Formula  Symmetry  Case  expt.  Functional  Remark  Result
10H-ZnS  P63mc  +1% biaxial strain in the (10-10) plane  unstrained ZnS (phase not stated): density 4100 kg/m³, or 4.1 g/cm³ (Ag-activated scintillator); unstrained ZnS (wurtzite 10H, P63mc): a = 3.824, c = 31.2 Å  DFT-PBE  -  c lattice constant 31.76 angstrom; theoretical density 3.962 g/cc; mean nearest-neighbour distance 2.360 angstrom; shortest S nearest-neighbour distance 2.360 angstrom; longest S bond length in the first coordination shell 2.376 angstrom; strain perpendicular to the (10-10) plane -0.750 %
SnSSe  No. 24  -  -  PBE+D3(BJ)  -  relative energy E_rel (reference: Cc structure) 1.08 meV per atom
Fe2CoNi  No. 123  -2.25% uniaxial deformation along [100]  -  DFT (LDA)  -  magnetic moment per atom 1.63 Bohr magnetons per atom
PdCo3  No. 187  -  -  DFT-PBEsol  -  magnetic moment per atom 1.38 Bohr magnetons per atom
InAlPAs  No. 156  -  -  DFT-PBEsol  -  volume per atom 24.1 Å³/atom
copper gallium disulfide  No. 156  -  CuGaS2 (chalcopyrite, I-42d): highest zone-centre phonon 372 cm⁻¹ (Raman spectroscopy)  MACE-MPA-0 (machine-learned potential)  without LO-TO splitting  highest optical phonon frequency at Γ 353 1/cm
HfZrN2  Pmmn  -  -  PET-MAD-S 1.6 (machine-learned potential)  -  volume per atom 11.8 Å³/atom
LaInN2  P4/mmm  at 12 GPa  -  DFT-r2SCAN  -  lattice constant a 3.489 angstrom; c lattice constant 4.876 angstrom; theoretical density 7.880 g/cc; mean nearest-neighbour distance 2.438 angstrom; shortest In nearest-neighbour distance 2.438 angstrom; longest In bond length in the first coordination shell 2.467 angstrom
NaCdP  No. 186  -  -  DFT-PBE  doubtful: the gap is so narrow that the bands may be inverted  electron effective mass 0.04 mₑ
HgAlGaSe4  No. 82  -  -  PBEsol+D3  -  directionally averaged hole effective mass (harmonic mean) 0.290 mₑ
calcite-type zinc carbonate  -  -1.2% uniaxial deformation along [0001]  unstrained ZnCO3 (R-3c): a = 4.646, c = 15.002 Å (single crystal, single-crystal X-ray diffraction), density 4.42 g/cm³  DFT-PBEsol  -  lattice constant a 4.677 angstrom; c lattice constant 14.70 angstrom; theoretical density 4.484 g/cc; mean nearest-neighbour distance 1.455 angstrom; shortest C nearest-neighbour distance 1.293 angstrom; longest C bond length in the first coordination shell 1.293 angstrom
marcasite-type nickel diarsenide  -  -  volume 16.29 Å³/atom (diffraction)  WC  -  volume per atom 16.4 Å³/atom
PZT 50/50  No. 38  -  -  r2SCAN0  -  theoretical band gap E_g 4.33 eV
PtPd  Imma  -  -  DFT-PBE  -  energy relative to the R-3m ordering 4.838 meV per atom
NbGe  No. 225  -  -  DFT-PBE  -  formation energy per atom -0.10 eV/atom
NaSb3O9  P6/mmm  -  -  DFT-PBEsol  -  density of states N(E) averaged over approximately E_F ± 0.4 eV 0.518 states/eV per atom
Ag2TaNbO6  R-3  +2% uniaxial strain along [0001], other dimensions held  -  DFT-PBEsol  -  electron effective mass 0.45 mₑ
SiCO4  No. 65  P = 1 GPa  -  HSE06@PBE  -  theoretical direct gap E_g,dir 4.452 eV
Ba2AgSb  Fm-3m  -0.5% biaxial strain in the (110) plane  -  PBE+D3(BJ)  -  minimum optical phonon frequency ω_min at the Γ point (imaginary modes negative) 60.77 1/cm
BaMo6S8  R-3  +0.8% biaxial strain in the (0001) plane  unstrained BaMo6S8 (R-3): volume 19.54 Å³/atom (177 K, diffraction)  PET-OMat-S (machine-learned potential)  -  volume per atom 20.4 Å³/atom
CuC5N3H4S  P21  +1% biaxial strain in the (001) plane, other dimensions held  -  PBE+D3(BJ)  -  electron effective mass 6.10 mₑ
Sc4InN5  No. 139  ε_biax = +1.5% in the (001) plane  -  PBEsol0  -  theoretical direct gap E_g,dir 1.923 eV
KLaHfZrO6  No. 82  -  -  DFT-PBE  -  minimum optical phonon frequency ω_min at the Γ point (imaginary modes negative) -94.06 1/cm
GaAl3P2As2  No. 6  ε_biax = +1% in the (001) plane  -  DFT-PBE  -  volume per atom 22.5 Å³/atom